We ran r2SCAN+D3(BJ) on B3N4Sc (Imm2, No. 44) and found that its density is 2.631 g/cc, its ⟨dNN⟩ is 1.517 Å, its unit-cell edge length a is 2.649 Å, its lattice parameter b is 12.49 Å, its cell length c is 5.092 Å and its average distance from the Sc site to its 3 nearest neighbors is 1.843 Å.

When KNbSe3 (R3m) is calculated with r²SCAN, the density is 4.425 g/cc, the ⟨dNN⟩ is 2.631 Å, the unit-cell edge length a is 7.232 Å, the cell length c is 9.170 Å and the average distance from the Se site to its 2 nearest neighbors is 2.630 Å.

When MoSe8Sn3 (Pmm2, No. 25) is calculated with rev-vdW-DF2, the density is 6.163 g/cc, the ⟨dNN⟩ is 2.690 Å, the unit-cell edge length a is 3.708 Å, the lattice parameter b is 11.73 Å, the cell length c is 6.716 Å and the average distance from the Sn site to its 6 nearest neighbors is 2.831 Å.

When ordered PbTe0.5S0.5 (P4/mmm, No. 123) is calculated with GGA-PBE, the density is 8.560 g/cc, the ⟨dNN⟩ is 3.251 Å, the unit-cell edge length a is 3.776 Å and the average distance from the Pb site to its 13 nearest neighbors is 3.469 Å.

We ran GGA-PBEsol on Bi2O6Te (Cmce, No. 64) and found that its density is 8.830 g/cc, its ⟨dNN⟩ is 2.073 Å, its unit-cell edge length a is 5.388 Å, its lattice parameter b is 16.57 Å, its cell length c is 5.406 Å and its average distance from the Te site to its 6 nearest neighbors is 1.946 Å.

When Cu5Gd (P6/mmm, No. 191) is calculated with GGA-PBEsol, the density is 9.130 g/cc, the ⟨dNN⟩ is 2.538 Å, the unit-cell edge length a is 4.982 Å, the cell length c is 4.018 Å and the average distance from the Gd site to its 18 nearest neighbors is 3.092 Å. Experimentally, Cu5Gd (P6/mmm) has a = 5.017, c = 4.129 Å (X-ray diffraction).

We ran GGA-PBE on AlO8Si2Ta (I-4m2, No. 119) and found that its density is 5.401 g/cc, its ⟨dNN⟩ is 1.703 Å, its unit-cell edge length a is 6.329 Å, its cell length c is 6.019 Å and its average distance from the Al site to its 8 nearest neighbors is 2.129 Å.

When Cl4MgSr (P4/mmm, No. 123) is calculated with GGA-PBE, the density is 2.779 g/cc, the ⟨dNN⟩ is 2.862 Å, the unit-cell edge length a is 4.719 Å, the cell length c is 6.808 Å and the average distance from the Cl site to its 9 nearest neighbors is 3.127 Å.

When cadmium sulfide (P63/mmc, No. 194) (at 3 gigapascals) is calculated with GGA-PBE, the density is 5.896 g/cc, the ⟨dNN⟩ is 2.730 Å and the minimum Cd–neighbor distance d_min is 2.730 Å. In experiments on CdS (P63mc) at ambient pressure, the density is 4.8 g/cm³ (Ag-activated scintillator).

When ordered Ta0.75Nb0.25N (Pmm2, No. 25) is calculated with r²SCAN, the density is 13.48 g/cc and the ⟨dNN⟩ is 2.207 Å.

We ran r²SCAN on Co6TaW (P-6m2, No. 187) and found that its density is 13.04 g/cc, its ⟨dNN⟩ is 2.460 Å, its unit-cell edge length a is 5.087 Å, its cell length c is 4.084 Å and its average distance from the W site to its 12 nearest neighbors is 2.544 Å.

When SrNbO3 (Imma) is calculated with GGA-PBEsol, the density is 5.881 g/cc, the ⟨dNN⟩ is 2.134 Å, the unit-cell edge length a is 5.667 Å, the lattice parameter b is 7.998 Å, the cell length c is 5.694 Å and the minimum Nb–neighbor distance d_min is 2.016 Å.

We ran GGA-PBEsol on ordered Mg0.5Cd0.25Zn0.25Se (P4mm, No. 99) and found that its density is 5.519 g/cc, its ⟨dNN⟩ is 2.683 Å, its unit-cell edge length a is 3.863 Å, its cell length c is 10.93 Å and its average distance from the Se site to its 6 nearest neighbors is 2.732 Å.

We ran GGA-PBE on CdCu3Ge4O8 (Pm, No. 6) and found that its density is 4.345 g/cc, its ⟨dNN⟩ is 1.905 Å, its unit-cell edge length a is 9.010 Å, its lattice parameter b is 3.037 Å, its cell length c is 10.08 Å and its lattice parameter β (conventional cell) is 91.11 deg.

We ran GGA-PBEsol on BrI2K3 (P4/mmm, No. 123) and found that its density is 3.519 g/cc, its ⟨dNN⟩ is 3.566 Å, its unit-cell edge length a is 4.140 Å, its cell length c is 12.41 Å and its average K-site bond length (first coordination sphere) is 3.763 Å.

When La2Na2O10Sn3 (I4/mmm, No. 139) is calculated with r²SCAN, the density is 5.853 g/cc, the ⟨dNN⟩ is 2.086 Å, the unit-cell edge length a is 3.979 Å, the cell length c is 30.10 Å and the average Sn-site bond length (first coordination sphere) is 2.022 Å.